According to r2SCAN, orthorhombic Ta2HfC [Cmmm, No. 65] (uniaxially strained by +2% along [100]) has a unit cell dimension a of 4.889 Å, a cell length b of 8.618 Å, a c-axis lattice parameter of 3.079 Å, a volumetric mass density of 14.14 g/cc, an average nearest-neighbor distance ⟨d_NN⟩ of 2.213 Å and a minimum distance from Ta to its nearest neighbors of 2.137 Å.

According to GW (G0W0 from r2SCAN), tetragonal AlGeTaO6 [P4_2nm, No. 102] has a calculated band gap of 3.94 eV.

At the MACE-MPA-0 (machine-learned potential) level, trigonal V3TaHf2C4 [P-3m1, No. 164] shows a frequency of the lowest Γ-point optical mode (negative values denote imaginary frequencies) of -63.16 1/cm.

At the LDA level, triclinic C7H3ClN2O2 [P-1, No. 2] (+1.6% [010] uniaxial strain, lateral dimensions fixed) shows a calculated band gap of 2.59 eV.

According to HSE06+D3(BJ), triclinic C16H24B2P2 [P-1, No. 2] (at p = 2 GPa) has a calculated direct gap E_g,dir of 4.869 eV and a hole effective mass (harmonic mean over directions) of 1.597 m0.

At the HSE06 level, rhombohedral SnIn2SrO6 [R-3, No. 148] (biaxial ε_∥ = -0.5%, (0001) plane) shows a calculated direct gap E_g,dir of 4.006 eV, an E_strained − E_unstrained of 0.857 meV/atom and a direction-averaged in-plane stress σ_ip (positive for tension) of -1.572 GPa.

According to HSE06, hexagonal Fe4BaO7 [P6_3/m, No. 176] (uniaxially strained by +1.5% along [1-100]) (remark: not the ground state) has a calculated band gap of 2.47 eV.

According to HSE06+D3, triclinic C8H8OS2 [P-1, No. 2] has a calculated direct gap E_g,dir of 2.915 eV.

At the r2SCAN level, orthorhombic NiLa2O4 [Cmce, No. 64] shows a calculated band gap of 0.48 eV. When NiLa2O4 (Cmce) is measured, the band gap is 4.0 eV (charge-transfer gap from optical and X-ray absorption spectra).

According to HSE06, orthorhombic PdPt2Fe8Mn [Amm2, No. 38] (remark: not the ground state; doubtful: it includes the strain energy of another functional's geometry) has a heat of formation of -0.27 eV per atom.

At the PET-OMAD-S (machine-learned potential) level, orthorhombic Cd2PbSTe2 [Imm2, No. 44] (biaxial ε_∥ = +1.5%, (001) plane) shows an E_strained − E_unstrained of 1.259 meV/atom and a direction-averaged in-plane stress σ_ip (positive for tension) of 0.391 GPa.

At the SevenNet-l3i5 (machine-learned potential) level, trigonal MgGeTeO6 [P312, No. 149] shows a C44 of 44.17 GPa, a Hill-averaged Poisson ratio of 0.270, a polycrystalline longitudinal sound velocity of 6.098 km/s, a shear sound speed (polycrystalline) of 3.423 km/s and a Debye temperature from elastic constants of 505.0 K.

At the optB88-vdW level, B2 LaCd shows a density of states within about 0.2 eV of the Fermi energy of 1.261 states/eV per atom, a mean magnitude of the group velocity on the Fermi surface of 3.330 10⁵ m/s, a polycrystalline shear modulus in the Voigt-Reuss-Hill approximation of 18.85 GPa, a shear sound speed (polycrystalline) of 1.637 km/s and a Debye temperature from elastic constants of 176.8 K.

According to AM05+SOC, tetragonal UAsTe [P4/nmm, No. 129] (biaxial ε_∥ = +1.5%, (001) plane) has a magnetic moment of 0.57 Bohr magnetons per atom. As measured, unstrained UAsTe (I4/mmm) has a saturation moment per atom of 0.43 μB (magnetization).

At the LDA (VWN) level, VCuCd2 [P4/mmm] (on the lattice of VCuGa2) shows a density of states within about 0.2 eV of the Fermi energy of 0.995 states/eV per atom, a mean magnitude of the group velocity on the Fermi surface of 2.281 10⁵ m/s and a maximum site-projected spin moment of 0.000 μ_B.

At the PBEsol level, Mg4Nb2O9 [P63/m] shows a volume per atom of 11.1 Å³/atom. Experimentally, Mg4Nb2O9 (P-3c1) has a volume of 10.79 Å³/atom (diffraction).

At the PBEsol level, hexagonal neptunium(III) iodide [P6_3/m, No. 176] shows a volumetric mass density of 7.157 g/cc, an average nearest-neighbor distance ⟨d_NN⟩ of 3.206 Å, a unit cell dimension a of 8.548 Å, a c-axis lattice parameter of 4.530 Å and a mean I-site bond distance (CN = 3) of 3.262 Å. Experimentally, NpI3 (orthorhombic, Cmcm) has a density of 6.82 g/cm³.

According to PET-MAD-S 1.6 (machine-learned potential), AgHg2InS4 [Cm] has a polycrystalline shear modulus in the Voigt-Reuss-Hill approximation of 12.16 GPa, an isotropic Young's modulus in the Voigt–Reuss–Hill (VRH) scheme of 33.81 GPa, a Hill-averaged Poisson ratio of 0.390, a polycrystalline longitudinal sound velocity of 3.315 km/s, a shear sound speed (polycrystalline) of 1.408 km/s and a Debye temperature from elastic constants of 161.1 K.

According to PBEsol, tetragonal scheelite BiVO4 [I41/a] (-2% uniaxial strain along [001]) has a m_e* of 1.06 m0.

At the r2SCAN level, tetragonal VRuLaSi2 [I-4m2, No. 119] shows a C13 of 90.55 GPa, a C33 of 164.5 GPa, a C44 of 67.07 GPa, a maximum site-projected spin moment of 1.217 μ_B, a Hill-averaged Poisson ratio of 0.301 and a polycrystalline longitudinal sound velocity of 5.344 km/s.

At the PBEsol level, hexagonal Mn6BSi2 [P-62m, No. 189] (alternating spin-up and spin-down (0001) planes) shows a power reflection coefficient at 589 nm of 62.03 %, a n(589 nm) of 2.941, an extinction coefficient at 589 nm of 3.931, a n(193 nm) of 2.109 and an extinction coefficient at 193 nm of 2.058.

At the r2SCAN level, monoclinic AlScY6N8 [P2/m, No. 10] shows a mean Al-site bond distance (CN = 6) of 2.266 Å.

At the PET-OMat-S (machine-learned potential) level, monoclinic Mg2PdK2Cl8 [C2/m, No. 12] shows a frequency of the lowest Γ-point optical mode (negative values denote imaginary frequencies) of -75.83 1/cm.

According to HSE12s, monoclinic TlKO [C2/m, No. 12] (uniaxially strained by -0.8% along [100]) has a calculated direct gap E_g,dir of 2.589 eV.

According to PBEsol, rhombohedral NaIBr2 [R-3m, No. 166] (remark: without LO-TO splitting) has a highest-frequency Γ mode without LO–TO splitting of 169 1/cm.

According to r2SCAN+SOC, monoclinic SnNi6Sr2 [C2/m, No. 12] (+1% [100] uniaxial strain, lateral dimensions fixed) has a density of states within about 0.2 eV of the Fermi energy of 0.880 states/eV per atom.

According to WC, rock-salt YN [Fm-3m] has a volume per atom of 14.3 Å³/atom. In the lab, it shows a volume of 14.65 Å³/atom (diffraction).

At the r2SCAN level, rhombohedral AlCu3Ni3Pt [R3m, No. 160] shows a unit cell dimension a of 4.053 Å, a c-axis lattice parameter of 19.94 Å, a volumetric mass density of 10.34 g/cc and an average nearest-neighbor distance ⟨d_NN⟩ of 2.422 Å.

At the MACE-MPA-0 (machine-learned potential) level, orthorhombic Cu2SrO3 [Cmmm, No. 65] (+3% [001] uniaxial strain, lateral dimensions fixed) shows an E_strained − E_unstrained of 3.511 meV/atom and a σ_uniaxial (tensile > 0) of 2.588 GPa.

At the r2SCAN level, tetragonal CuGe4Se3Te2 [I4mm, No. 107] (at p = 2 GPa) shows a unit cell dimension a of 3.961 Å, a c-axis lattice parameter of 28.48 Å, a volumetric mass density of 6.290 g/cc, an average nearest-neighbor distance ⟨d_NN⟩ of 2.595 Å, a minimum distance from Cu to its nearest neighbors of 2.630 Å and a maximum distance from Cu to its first-shell neighbors of 2.802 Å.

At the WC level, cubic Rb3SF [Pm-3m, No. 221] shows a heat of formation of -1.62 eV per atom.

According to PBEsol, trigonal PtSrTeO6 [P312, No. 149] has a polycrystalline shear modulus in the Voigt-Reuss-Hill approximation of 45.91 GPa, an isotropic Young's modulus in the Voigt–Reuss–Hill (VRH) scheme of 120.2 GPa, a C11 of 218.4 GPa, a C12 of 115.2 GPa and a C13 of 63.08 GPa.